First-principles data

Calculations on ReMn3B4 in Pm with r²SCAN yield a volume of 9.0 Å³ per atom.
With r2SCAN+U, we obtain for NiNbO3F in Cc a volume of 11.4 Å³ per atom.
With r²SCAN, we obtain for LuVGe in P4/nmm a volume of 18.3 Å³ per atom.
With r²SCAN, we obtain for K3CuZn2As3 in P-62m a volume of 25.9 Å³ per atom.
Calculations on P4N3Cl11 in R3 with r2SCAN+D4 yield a volume of 25.9 Å³ per atom.
Calculations on TlCrHfSe4 in P2/m with r²SCAN yield a volume of 27.8 Å³ per atom.
Calculations on NaSnP in P63mc with rev-vdW-DF2 yield a volume of 26.2 Å³ per atom.
With PBE, we obtain for HfTaO3(BO3) in R3 a volume of 11.6 Å³ per atom.
Calculations on RbSrNb2O6 in P4/mmm with r²SCAN yield a volume of 13.1 Å³ per atom.
Calculations on Be3HCl5 in Cc with r2SCAN+rVV10 yield a volume of 20.0 Å³ per atom.
Calculations on rock-salt potassium chloride with r2SCAN0 yield a volume of 31.1 Å³ per atom. Experimentally, it has a volume of 30.94 Å³/atom (diffraction).
With PBE, we obtain for CuPt3O6 in Cmmm a volume of 12.0 Å³ per atom.
With r²SCAN, we obtain for YNiPt in P63/mmc a volume of 18.9 Å³ per atom.
Calculations on RbCuCr2O8 in C2/m with r²SCAN yield a volume of 15.1 Å³ per atom.
Calculations on CsGaSe3 in P21/c with r²SCAN yield a volume of 33.6 Å³ per atom. Measurements on it find a volume of 32.34 Å³/atom (diffraction).
With r2SCAN+U, we obtain for Sr5Mn3O12 in R-3 a volume of 13.8 Å³ per atom.
With r2SCAN+U, we obtain for MgMoO2(SeO4) in P21212 a volume of 12.7 Å³ per atom.
Calculations on GeSi2O6 in C2 with PBE yield a volume of 13.7 Å³ per atom.
Calculations on SrBi2Te2S2 in R-3m with r2SCAN+rVV10 yield a volume of 30.8 Å³ per atom.
Calculations on BiMnVO5 in P-1 with r2SCAN+rVV10 yield a volume of 13.6 Å³ per atom.
With r2SCAN+U, we obtain for cobalt tetrafluoride in P1 a volume of 15.4 Å³ per atom.
Calculations on magnesium iron hydride in P-3m1 with r²SCAN yield a volume of 8.8 Å³ per atom. Experiment gives Mg2FeH6 (Fm-3m) a volume of 7.38 Å³/atom (diffraction).
Calculations on NaTi2SbO6 in P4mm with r2SCAN+U yield a volume of 12.8 Å³ per atom.
Calculations on Hf2NbO6Br in P1 with r2SCAN+rVV10 yield a volume of 15.3 Å³ per atom.
Calculations on MnCoB in Pmma with r²SCAN yield a volume of 9.3 Å³ per atom.
Calculations on ScPdAl in P-62m with r²SCAN yield a volume of 17.5 Å³ per atom.
With r²SCAN, we obtain for Pt5SnSi in P4/mmm a volume of 15.9 Å³ per atom.
Calculations on CeRe4B4 in P42/n with r²SCAN yield a volume of 13.0 Å³ per atom.
Calculations on CsMnTe2 in I-4m2 with r2SCAN+rVV10 yield a volume of 36.8 Å³ per atom.
With r2SCAN+rVV10, we obtain for Tl2SnTe2 in Cm (no spin) a volume of 33.1 Å³ per atom.
Calculations on L12 vanadium trialuminide in Pm-3m with r²SCAN yield a volume of 15.1 Å³ per atom.
Calculations on B2O3 in Pbcn with r²SCAN yield a volume of 7.5 Å³ per atom. In experiments on B2O3 (P3121), the volume is 9.05 Å³/atom (diffraction).